{"compound": "HfTi3Co2Au2", "space_group": "Cm", "system": "at 10 GPa", "method": "MACE-MPA-0 (machine-learned potential)", "volume [Å³ per atom]": 15.0}
{"compound": "SiNH6F", "space_group": "R3m", "method": "r²SCAN+D3(BJ)", "remark": "doubtful: two programs disagree under rev-vdW-DF2", "volume [Å³ per atom]": 9.7}
{"compound": "monoclinic CsNa2SSe3Ta", "space_group": "Cm, no. 8", "method": "DFT-PBEsol", "volume [Å³ per atom]": 31.2}
{"compound": "triclinic C18H14O2Se2", "space_group": "P-1, no. 2", "method": "HSE06+D3", "volume [Å³ per atom]": 11.0}
{"compound": "NbRu3", "space_group": "I4/mmm", "system": "-3.6% uniaxial strain along [001]", "method": "SevenNet-l3i5 (machine-learned potential)", "volume [Å³ per atom]": 15.0}
{"compound": "Hf3TaAl2C2", "space_group": "P3m1", "method": "DFT (r2SCAN)", "volume [Å³ per atom]": 15.8}
{"compound": "orthorhombic Mo2S8TaZr", "space_group": "Pmm2, no. 25", "system": "(010) biaxial strain, ε = +2%", "method": "rev-vdW-DF2", "volume [Å³ per atom]": 19.7}
{"compound": "gamma-N3Nb4", "space_group": "I4/mmm, no. 139", "system": "ε_[110] = +0.75%, uniaxial", "method": "DFT (r2SCAN)", "volume [Å³ per atom]": 11.9}
{"compound": "tetragonal B2FeIrLa", "space_group": "I-4m2, no. 119", "method": "hybrid DFT (HSE06)", "volume [Å³ per atom]": 14.7}
{"compound": "hexagonal CGa2Mo2", "space_group": "P6_3/mmc, no. 194", "system": "ε_[0001] = -0.8%, uniaxial", "method": "DFT (r2SCAN)", "volume [Å³ per atom]": 14.5}
{"compound": "Ba2Cu2Cd2Te5", "space_group": "P1", "system": "at 1 GPa", "method": "DFT (r2SCAN)", "volume [Å³ per atom]": 31.0}
{"compound": "monoclinic HfSe3", "space_group": "P2_1/m, no. 11", "system": "ε_[100] = +2%, uniaxial", "method": "r²SCAN+D3(BJ)", "volume [Å³ per atom]": 23.8}
{"compound": "cubic Ba6MgO2Pb", "space_group": "Fm-3m, no. 225", "system": "(001) biaxial strain, ε = -1%", "method": "r²SCAN+rVV10", "volume [Å³ per atom]": 32.9}
{"compound": "trigonal Mg2PbSe2SnTe2", "space_group": "P3m1, no. 156", "system": "(0001) biaxial strain, ε = -2%", "method": "DFT-PBEsol", "volume [Å³ per atom]": 30.0}
{"compound": "TiCoSi", "space_group": "Pnma", "system": "-2.4% biaxial strain in the (001) plane", "method": "SevenNet-l3i5 (machine-learned potential)", "volume [Å³ per atom]": 12.7}
{"compound": "monoclinic CdMgTe2", "space_group": "Cm, no. 8", "system": "Cm ordering, 54% unlike pairs", "method": "DFT (r2SCAN)", "volume [Å³ per atom]": 34.5}
{"compound": "hexagonal AlCW2", "space_group": "P6_3/mmc, no. 194", "method": "hybrid DFT (HSE06)", "volume [Å³ per atom]": 13.1}
{"compound": "Ni9AuSn2", "space_group": "P-3m1", "method": "MACE-MPA-0 (machine-learned potential)", "volume [Å³ per atom]": 12.9}
{"compound": "rhombohedral F6MgNa2Zn", "space_group": "R3, no. 146", "method": "DFT-PBEsol", "volume [Å³ per atom]": 12.1}
{"compound": "cubic CuIn2Sn", "space_group": "Fm-3m, no. 225", "system": "P = 4 GPa", "method": "PET-OMat-S (machine-learned potential)", "volume [Å³ per atom]": 22.1}
{"compound": "tetragonal As3Cu2RbZn2", "space_group": "P-4m2, no. 115", "method": "PET-OMat-S (machine-learned potential)", "volume [Å³ per atom]": 21.5}
{"compound": "monoclinic AgAuBr5", "space_group": "C2/m, no. 12", "method": "SevenNet-0 (machine-learned potential)", "remark": "doubtful: the cells may differ in a second way, such as a distortion that only some of them made, so their differences needn't come from the stated change", "volume [Å³ per atom]": 35.7}
{"compound": "triclinic AsB4Ga2In2P7", "space_group": "P1, no. 1", "system": "P1 ordering, 25% unlike pairs", "method": "DFT (r2SCAN)", "volume [Å³ per atom]": 16.9}
{"compound": "rhombohedral Ni3Pd2Pt", "space_group": "R-3m, no. 166", "method": "DFT-PBEsol", "volume [Å³ per atom]": 12.7}
{"compound": "Li2AgAsI6", "space_group": "R-3", "method": "DFT-PBEsol", "volume [Å³ per atom]": 30.3}
{"compound": "monoclinic Se3Ta2", "space_group": "P2_1/m, no. 11", "system": "ε_[100] = +1%, uniaxial", "method": "PET-OMAD-S (machine-learned potential)", "volume [Å³ per atom]": 19.5}
{"compound": "tetragonal AsF5Fr2O", "space_group": "I4mm, no. 107", "system": "ε_[110] = -2.4%, uniaxial", "method": "DFT (LDA)", "volume [Å³ per atom]": 19.6}
{"compound": "In4Al3NAs6", "space_group": "R3m", "system": "+3% biaxial strain in the (0001) plane", "method": "DFT (r2SCAN)", "volume [Å³ per atom]": 25.1}
{"compound": "triclinic C6H16O14", "space_group": "P-1, no. 2", "system": "(001) biaxial strain, ε = -1.5%", "method": "PET-MAD-S 1.6+D3(BJ) (machine-learned potential)", "volume [Å³ per atom]": 7.0, "lab value": "unstrained C6H16O14 (P-1): volume = 7.50 Å³/atom (295 K, diffraction)"}
{"compound": "ZnGa6Al", "space_group": "P4/mmm", "system": "at 10 GPa", "method": "OFR2", "volume [Å³ per atom]": 14.9}
{"compound": "trigonal S4Se2SnTa2", "space_group": "P3m1, no. 156", "system": "(0001) biaxial strain, ε = -1.2%", "method": "r²SCAN+D3(BJ)", "volume [Å³ per atom]": 21.4}
{"compound": "rhombohedral NiO3Zr", "space_group": "R-3, no. 148", "method": "hybrid DFT (HSE06)", "volume [Å³ per atom]": 11.4}